PBE0 gives hexagonal FeGa3O6 (space group No. 187) a computed E_g of 3.86 eV. When Ga1.5Fe0.5O3 (alloy, C2/m) is measured, the band gap is 2.78 eV (film, doped, optical transmission).